{"formula": "LaPtSn", "sg": "P-6m2, no. 187", "xc": "rev-vdW-DF2", "average volume per atom [Å3/atom]": 24.6, "experiment": "LaPtSn (Pnma): volume = 23.63 Å³/atom (diffraction)"}
{"formula": "Al4P2AsSb", "sg": "Amm2, no. 38", "case": "-1.5% biaxial strain in the (001) plane", "xc": "DFT-r2SCAN", "remark": "without LO-TO splitting", "highest Γ-point phonon frequency [1/cm]": 428}
{"formula": "Sr3Ag2Cd2P4", "sg": "P-3m1, no. 164", "xc": "optB88-vdW", "remark": "doubtful: it includes the strain energy of another functional's geometry", "heat of formation [eV atom⁻¹]": -0.75}
{"formula": "HfMn2O6", "sg": "P-31m, no. 162", "xc": "DFT-r2SCAN", "remark": "not the ground state; without LO-TO splitting", "highest Γ-point phonon frequency [1/cm]": 776}
{"formula": "Ta2Pb", "sg": "I4/mmm, no. 139", "xc": "MS2", "average volume per atom [Å3/atom]": 19.4}
{"formula": "Zn3Se2Te", "sg": "Imm2, no. 44", "case": "-3% biaxial strain in the (001) plane", "xc": "DFT-PBEsol", "remark": "doubtful", "average ε_∞": 8.086, "directionally averaged long-wavelength refractive index": 2.844}
{"formula": "Ba2LuAsO6", "sg": "Fm-3m", "xc": "DFT-PBEsol", "CBM effective mass [m₀]": 0.37}
{"formula": "BaCa2O3", "sg": "Immm", "xc": "DFT (LDA)", "lowest zone-center optical phonon frequency (negative if imaginary) [1/cm]": -124.2, "average ε_∞": 4.082, "directionally averaged long-wavelength refractive index": 2.021}